DFT results

crystal & space group & case & theory & result & experimental value \\
\hline
V$_2$ZrC$_2$ & Immm, orthorhombic & lattice fixed to that of TiV$_2$C$_2$ & r²SCAN+SOC & density of states within about 0.2 eV of the Fermi level 0.363 states/eV per atom & - \\
ZnTiZr & I4mm, tetragonal & - & HSE06 & density of states within about 0.2 eV of the Fermi level 0.662 states/eV per atom; mean Fermi velocity 3.883 10⁵ m/s; shear modulus (Hill average) 61.59 GPa; Young's modulus (Hill average) 155.9 GPa; elastic constant C11 179.4 GPa; elastic constant C12 59.36 GPa & - \\
discandium carbide (Sc$_2$C) & P-3m1, trigonal & biaxial ε$_∥$ = -0.5%, (0001) plane & HSE06 & density of states within about 0.2 eV of the Fermi level 0.522 states/eV per atom; mean Fermi velocity 2.732 10⁵ m/s; energy relative to the unstrained cell 0.740 meV/atom; mean in-plane stress, positive in tension -1.349 GPa & - \\
Mo$_3$NbHf & R3m, rhombohedral & lattice fixed to that of TaNbMo$_3$ & PBEsol & density of states within about 0.2 eV of the Fermi level 0.668 states/eV per atom; Drude plasma energy (mean over directions) 6.312 eV; Drude plasma energy (in the basal plane) 6.558 eV; Drude plasma energy (along c) 5.789 eV; resistivity times mean free path, ρλ (mean over directions) 7.724 10⁻¹⁶ Ω m²; resistivity times mean free path, ρλ (in the basal plane) 6.925 10⁻¹⁶ Ω m² & - \\
CrWZr$_4$ & P4/mmm, tetragonal & - & SCAN+rVV10 & density of states within about 0.2 eV of the Fermi level 1.296 states/eV per atom; spin polarisation near the Fermi level 3.73 %; largest spin moment on one atom 3.254 μB & - \\
Zn$_2$TiSi & P4/mmm, tetragonal & - & AM05 & density of states within about 0.2 eV of the Fermi level 0.298 states/eV per atom; mean Fermi velocity 6.212 10⁵ m/s & - \\
MnCr$_2$ & Cmcm, orthorhombic & biaxial ε$_∥$ = -0.8%, (010) plane & WC & density of states within about 0.2 eV of the Fermi level 1.230 states/eV per atom & - \\
Zn$_2$PdNiAs$_2$ & P-4m2, tetragonal & [100] axis strained uniaxially by +1.5% & HSE12s & density of states within about 0.2 eV of the Fermi level 0.221 states/eV per atom; energy relative to the unstrained cell 0.932 meV/atom; uniaxial stress, positive in tension 1.379 GPa & - \\
CoCrTa$_2$ & Fm-3m, cubic & - & LAK & density of states within about 0.2 eV of the Fermi level 0.556 states/eV per atom; mean Fermi velocity 3.041 10⁵ m/s; spin polarisation near the Fermi level 65.79 %; largest spin moment on one atom 1.625 μB & - \\
Ag$_2$Y$_3$Lu & P4/mmm, tetragonal & - & AM05 & density of states within about 0.2 eV of the Fermi level 0.952 states/eV per atom & - \\
δ-SnAu & - & - & AM05 & density of states within about 0.2 eV of the Fermi level 0.327 states/eV per atom; mean Fermi velocity 11.45 10⁵ m/s & - \\
Nb$_3$B$_4$ & Immm, orthorhombic & - & vdW-DF-cx & density of states within about 0.2 eV of the Fermi level 0.302 states/eV per atom & - \\
AlPd$_2$Y & R-3m, rhombohedral & - & PBEsol & density of states within about 0.2 eV of the Fermi level 0.521 states/eV per atom; mean Fermi velocity 6.058 10⁵ m/s; shear modulus (Hill average) 38.27 GPa; Young's modulus (Hill average) 101.8 GPa; elastic constant C11 184.1 GPa; elastic constant C12 96.73 GPa & - \\
chromium monocarbide (CrC) & Cmcm, orthorhombic & - & LDA & density of states within about 0.2 eV of the Fermi level 0.577 states/eV per atom; mean Fermi velocity 3.640 10⁵ m/s & - \\
Cr$_7$Ge & Pm-3, cubic & biaxial ε$_∥$ = +0.5%, (001) plane & r²SCAN & density of states within about 0.2 eV of the Fermi level 0.766 states/eV per atom; energy relative to the unstrained cell 1.011 meV/atom; mean in-plane stress, positive in tension 2.715 GPa & - \\
InCu & P6$_3$/mmc, hexagonal & uniaxial strain ∥ [1-100]: +3%, transverse dimensions constant & LDA & density of states within about 0.2 eV of the Fermi level 0.419 states/eV per atom; mean Fermi velocity 10.59 10⁵ m/s; energy relative to the unstrained cell 5.868 meV/atom; uniaxial stress, positive in tension 3.406 GPa & - \\
dicobalt boride (Co$_2$B) & C2/m, monoclinic & - & LDA & density of states within about 0.2 eV of the Fermi level 1.213 states/eV per atom; spin polarisation near the Fermi level -53.85 %; largest spin moment on one atom 0.974 μB & Co2B (tetragonal CuAl2-type, I4/mcm): ordered moment 0.8 μB (for Co) \\
FeSi-type AlPd & - & shear strain of +0.75% between the [110] and [001] directions & HSE12s & density of states within about 0.2 eV of the Fermi level 0.212 states/eV per atom; energy relative to the unstrained cell 0.207 meV/atom; shear stress 0.572 GPa & - \\
Ag$_2$CdZr & I-4m2, tetragonal & - & WC & density of states within about 0.2 eV of the Fermi level 0.422 states/eV per atom; mean Fermi velocity 4.794 10⁵ m/s & - \\
GeSb$_3$ & R-3m, rhombohedral & - & HSE06 & density of states within about 0.2 eV of the Fermi level 0.287 states/eV per atom & - \\
MgPt$_2$CaSr & Imm2, orthorhombic & - & PBEsol & density of states within about 0.2 eV of the Fermi level 0.418 states/eV per atom; shear modulus (Hill average) 32.23 GPa; Young's modulus (Hill average) 83.87 GPa; Poisson's ratio (Hill average) 0.301; longitudinal speed of sound in a polycrystal 3.784 km/s; transverse speed of sound in a polycrystal 2.019 km/s & - \\
Ga$_2$C & P6$_3$/mmc, hexagonal & - & PBEsol & density of states within about 0.2 eV of the Fermi level 0.097 states/eV per atom & - \\
cadmium nitride (Cd$_3$N$_2$) & P-3m1, trigonal & - & PBEsol & density of states within about 0.2 eV of the Fermi level 0.099 states/eV per atom & - \\
CuLaSi & P6$_3$/mmc, hexagonal & [11-20] axis strained uniaxially by -1.5% & PBEsol & density of states within about 0.2 eV of the Fermi level 0.623 states/eV per atom; energy relative to the unstrained cell 2.062 meV/atom; uniaxial stress, positive in tension -1.788 GPa & - \\